According to LDA+SOC, the (0001) surface plane of hexagonal iron arsenide (Fe3As) (P63/mmc) (6.3 Å thick film) has a calculated bandgap energy of 0.00 eV. According to HSE06, a (110) film of calcium zinc germanide (Ca5Zn4Ge) (thickness t ≈ 10 Å (ordered-cell indices), Mg substitution at the outermost Ca sites) has a calculated bandgap energy of 0.00 eV. According to revPBE0, trigonal SiBiTe3 (P-31m) has a calculated bandgap energy of 1.88 eV. In experiments on SiBiTe3 (R-3), the band gap is 0.25 eV (infrared absorption edge). According to MS0, the (100) surface plane of tetragonal CaPtAl intermetallic (P4/nmm) (6.3 Å thick film) has a calculated bandgap energy of 0.00 eV.